MgHf2O5 (No. 63), (001) surface, 10.4 Å thick film
functional: r2SCAN+rVV10
electron affinity: 1.55 eV

MnPtS4 (No. 10)
functional: PBE0-1/3
calculated band gap: 1.00 eV

Mg8Au3Bi2 (No. 65)
functional: HSE06 hybrid DFT
remark: doubtful: it includes the strain energy of another functional's geometry
formation energy: -0.41 eV/atom

Sc2Fe3Ir (No. 166), substitutional Ni impurity at the Fe site, 1/12 substitution
functional: optB88-vdW
remark: doubtful: it includes the strain energy of another functional's geometry
substitution energy: -0.20 eV

A15 Nb3Al (Pm-3n), Re substituting for Al, 1 in 8
functional: HSE06 hybrid DFT
substitution energy: -0.52 eV

Ag4TeO4S (P213)
functional: MACE-MPA-0 (machine-learned potential)
formation energy: -0.78 eV/atom

Mg2YPd5 (No. 139), neutral interstitial N, 32-atom supercell
functional: rev-vdW-DF2
density of states within about 0.4 eV of the Fermi level: 0.311 states/eV per atom

Ir4Rh3 (No. 69)
functional: DFT-LDA
density of states within about 0.4 eV of the Fermi level: 1.086 states/eV per atom

KLi2AsBr6 (No. 148), (11-20) surface, 10.0 Å thick film
functional: DFT (PBEsol)
electron affinity: 4.13 eV

Au5Cu4Ge (No. 123)
functional: HSE06 hybrid DFT
density of states within about 0.2 eV of the Fermi level: 0.238 states/eV per atom

Co3Al4 (R-3m), (0001) surface, 12.8 Å film
functional: EAM (force field)
surface energy: 1.98 J/m2

La3Pt2In3 (No. 189)
functional: HSE12s
density of states within about 0.4 eV of the Fermi level: 0.542 states/eV per atom

Ni7Zn3 (No. 12)
functional: SevenNet-0 (machine-learned potential)
volume: 11.5 Å³/atom

Sc4C3 (No. 220)
functional: PET-OMat-S (machine-learned potential)
formation energy: -0.52 eV/atom

Ca2RhZn3 (No. 194), (10-10) surface, 13.8 Å thick film
functional: DFT-LDA
work function: 1.77 eV

Al3GaS6 (No. 8)
functional: r2SCAN meta-GGA
mean electron effective mass: 0.50 m_e

Sr2TeBr2 (R-3m)
functional: r2SCAN meta-GGA
remark: doubtful: it includes the strain energy of another functional's geometry
formation energy: -2.32 eV/atom

Sr4Mg4Ga3Sn (No. 6)
functional: SCAN+rVV10
calculated band gap: 0.00 eV

L12 TiPd3, (311) surface, 3.5 Å thick film
functional: DFT (PBEsol)
calculated band gap: 0.00 eV

La5NS4 (R-3m), (100) surface, 13.6 Å film
functional: r2SCAN+D3(BJ)
work function: 3.47 eV

tetragonal dizinc titanate
functional: HSE06 hybrid DFT
lattice constant a: 6.005 Å
lattice constant c: 8.399 Å
experimental value: a = 5.993, c = 8.427 Å (diffraction)

ScAuSnS2Se (No. 63), (010) surface, 14.0 Å thick film
functional: DFT (PBEsol)
ionization energy: 4.87 eV

Y2Ir3CoGa4 (P-4m2), neutral Ga vacancy (site 3 of 3), 30-atom cell
functional: DFT (PBEsol)
density of states within about 0.4 eV of the Fermi level: 0.600 states/eV per atom

GaAl4P2As3 (No. 160)
functional: DFT-LDA
mean electron effective mass: 0.34 m_e